crystal  symmetry  case  theory  atomic volume [Å3/atom]  experiment
WMoCV  P3m1  -  MACE-MPA-0 (machine-learned potential)  13  -
In2GaN3  Immm  -  MACE-MPA-0 (machine-learned potential)  12  -
SnGeO4  Cmmm  -  PET-OMat-S (machine-learned potential)  11  -
hawleyite (CdS)  -  -  AM05  25  volume 24.81 Å³/atom (diffraction)
BAl$_{2}$P$_{2}$As  I-4m2  -  DFT-PBEsol  18  -
B2 YZn  Pm-3m  -  DFT (LDA)  21  volume 22.90 Å³/atom (diffraction)
sphalerite (ZnS)  -  uniaxially strained by -1% along [111]  PET-MAD-S 1.6 (machine-learned potential)  19  unstrained ZnS (F-43m): volume 19.09 Å³/atom (diffraction)
CdZnS$_{2}$  P-4m2  -  DFT (LDA)  21  -